Computed values

[GGA-PBEsol] ordered AlP0.375As0.625 (space group R3m), biaxial ε∥ = +2%, (0001) plane: unit-cell parameter a = 4.040 Å, lattice parameter c = 76.80 Å, density ρ = 3.136 g/cc, mean distance to the closest neighbouring atom = 2.425 Å, shortest As–neighbor distance in the first coordination shell = 2.460 Å, longest center-to-vertex distance in the As coordination polyhedron = 2.470 Å
[mBJ] Si3P4 (space group P63/m), at 3 GPa: calculated lowest direct bandgap = 0.424 eV
[PET-MAD-S 1.6 (machine-learned potential)] Y2PICl2 (space group Pmmm) (remark: without LO-TO splitting): highest optical phonon frequency at Γ = 248 cm-1
[GGA-PBE] B1 NbC: B0 = 302 GPa; vs measured: bulk modulus 300 GPa (room-temperature experiment of Brown et al. 1966)
[r2SCAN+D3(BJ)] ordered In0.75Ga0.25Te (space group P3m1): calculated lowest direct bandgap = 0.605 eV
[r2SCAN+D3(BJ)] GaBP2 (space group R3m), biaxial ε∥ = +1.6%, (0001) plane: electron effective mass m* = 0.33 m0
[PET-OMat-S (machine-learned potential)] zirconium tin selenide (ZrSnSe4) (space group P-4m2): mean atomic volume = 25.8 Å^3/atom
[revPBE] hexagonal-diamond Ge (space group P6_3/mmc): B0 = 62 GPa; vs measured: Ge (diamond structure, Fd-3m): bulk modulus 77 GPa (single crystal)
[WC] Al2O2Se (space group I4/mmm): calculated band gap Eg = 0.00 eV
[GGA-PBEsol] palladium gold copper silicide (Pd2Au3Cu2Si3) (space group P2/m), +1.6% [010] uniaxial strain (remark: doubtful: the k-mesh, or the interpolation on it, may be too coarse): average DOS within approximately ±0.2 eV of the Fermi level = 0.322 states/eV per atom
[LDA] cadmium zinc selenide (CdZn5Se6) (space group P3m1): mean atomic volume = 22.4 Å^3/atom
[GGA-PBEsol] cubic perovskite CsSrF3: electron effective mass m* = 0.46 m0
[GGA-PBEsol] alpha-NiS, biaxial ε∥ = +2.4%, (11-20) plane: mean atomic volume = 13.0 Å^3/atom; vs measured: unstrained NiS (P63/mmc): volume 13.60 Å³/atom (diffraction)
[WC] vanadium platinum silicide (VPtSi) (space group F-43m), fixed VCoSi cell: average DOS within approximately ±0.2 eV of the Fermi level = 0.831 states/eV per atom, mean Fermi velocity ⟨vF⟩ = 2.476 10⁵ m/s, spin polarization P close to the Fermi level = 19.42 %, largest atomic spin magnetic moment = 0.536 Bohr magnetons
[r²SCAN] hafnium titanium vanadium oxide (Hf2TiVO8) (space group Cm), -2.25% [001] uniaxial strain, lateral dimensions fixed: magnetic moment per atom = 0.08 μ_B/atom
[GGA-PBE] RbO3Cl (space group R3m), +1.6% [1-100] uniaxial strain, lateral dimensions fixed: mean distance to the closest neighbouring atom = 1.821 Å, shortest Rb–neighbor distance in the first coordination shell = 3.064 Å, longest center-to-vertex distance in the Rb coordination polyhedron = 3.221 Å
[rev-vdW-DF2] NiN6H12O4 (space group C2/m), +3.6% [010] uniaxial strain, lateral dimensions fixed (remark: doubtful): hole conductivity effective mass (directional harmonic mean) = 4.956 m0
[GGA-PBEsol] cadmium chromium germanide (Cd2CrGe2) (space group Imm2): formation energy per atom = 0.38 eV atom⁻¹
[r²SCAN] cubic Li3Bi: shear modulus (VRH average) = 23.47 GPa, Hill Young's modulus EH = 55.69 GPa, second-order elastic constant C11 = 41.78 GPa, second-order elastic constant C12 = 23.53 GPa, second-order elastic constant C44 = 43.26 GPa
[GFN1-xTB (tight binding)] B2NAs (space group P-4m2) (remark: without LO-TO splitting): highest optical phonon frequency at Γ = 851 cm-1
[GGA-PBE] TiNi (space group P4/nmm): density ρ = 6.439 g/cc, mean distance to the closest neighbouring atom = 2.507 Å, unit-cell parameter a = 3.107 Å, lattice parameter c = 5.693 Å, avg. NN distance at the Ni site (9 neighbors) = 2.579 Å; vs measured: TiNi (phase not stated): density 6.45 g/cm³ (55-Nitinol, near-equiatomic)
[PBE+D3(BJ)] ordered MoS0.75Se1.25 (space group Pm), +1% [100] uniaxial strain, lateral dimensions fixed: mean distance to the closest neighbouring atom = 2.456 Å, shortest S–neighbor distance in the first coordination shell = 2.403 Å, longest center-to-vertex distance in the S coordination polyhedron = 2.411 Å
[WC] titanium molybdenum nitride (TiMoN2) (space group P-6m2): mean atomic volume = 11.3 Å^3/atom
[SevenNet-0 (machine-learned potential)] 2H-GaAs: mean atomic volume = 23.8 Å^3/atom; vs measured: GaAs (F-43m): volume 22.59 Å³/atom (diffraction)
[r²SCAN] Na2Sb4O11 (space group R-3c): unit-cell parameter a = 6.235 Å, lattice parameter c = 35.65 Å, density ρ = 5.884 g/cc, mean distance to the closest neighbouring atom = 2.034 Å, shortest Sb–neighbor distance in the first coordination shell = 1.960 Å, longest center-to-vertex distance in the Sb coordination polyhedron = 2.034 Å
[AM05] Li2TaNbO6 (space group C2), -0.75% biaxial strain in the (001) plane: calculated band gap Eg = 3.71 eV
[GGA-PBE] lanthanum scandium aluminum oxide (LaScAl2O6) (space group R32): lowest ω_opt(Γ) (< 0 if imaginary) = -201.9 cm-1
[TPSS] MgGeN2 (space group P3m1), -1.5% [0001] uniaxial strain: strain energy = 3.225 meV atom⁻¹, stress along the uniaxial loading direction (positive for tension) = -3.707 GPa
[PBEsol+U] Pb2SnTiO6 (space group Fm-3m) (remark: doubtful: it includes the strain energy of another functional's geometry): structural energy difference relative to the P4/mmm form = -17.59 meV atom⁻¹
[HSE06@PBE] ordered CdSe0.5Te0.5 (space group R3m): calculated lowest direct bandgap = 0.849 eV
[GGA-PBEsol] cadmium indium tin antimonide (CdIn2SnSb4) (space group Cm), biaxial ε∥ = +1.5%, (001) plane: longest center-to-vertex distance in the Cd coordination polyhedron = 2.854 Å, (001) out-of-plane strain = -1.513 %
[r²SCAN] hafnium tungsten niobium carbide (HfW4NbC6) (space group P3m1): mean atomic volume = 10.9 Å^3/atom